{"compound": "AgPt2F11", "space_group": "I4/mcm", "method": "r²SCAN", "remark": "has imaginary modes; without LO-TO splitting", "ω_max(Γ) [cm⁻¹]": 683}
{"compound": "SrWN3", "space_group": "C2/m", "method": "r²SCAN", "remark": "without LO-TO splitting", "ω_max(Γ) [cm⁻¹]": 969}
{"compound": "hexagonal Y(OH)3", "space_group": "P63/m", "method": "r²SCAN", "remark": "without LO-TO splitting", "ω_max(Γ) [cm⁻¹]": 3799}
{"compound": "TlP5", "space_group": "Pmc21", "method": "r²SCAN", "remark": "without LO-TO splitting", "ω_max(Γ) [cm⁻¹]": 488}
{"compound": "orthorhombic perovskite SmScO3", "method": "r²SCAN", "remark": "without LO-TO splitting", "ω_max(Γ) [cm⁻¹]": 667, "observed": "highest zone-centre phonon 665 cm⁻¹ (295 K, polarized Raman)"}
{"compound": "ilmenite-type LiAsO3", "method": "r²SCAN", "remark": "without LO-TO splitting", "ω_max(Γ) [cm⁻¹]": 742}
{"compound": "InGa2N3", "space_group": "Cmc21", "method": "r²SCAN", "remark": "without LO-TO splitting", "ω_max(Γ) [cm⁻¹]": 669}
{"compound": "Bi2MnS4", "space_group": "Fd-3m", "method": "r2SCAN+rVV10", "remark": "without LO-TO splitting", "ω_max(Γ) [cm⁻¹]": 308}